First-principles data

r2SCAN predicts that ZrO2 in P42/nmc has a mean atomic volume of 11.3 A^3/atom. Experiment gives ZrO2 (P42/nmc) a volume of 11.16 Å³/atom (diffraction).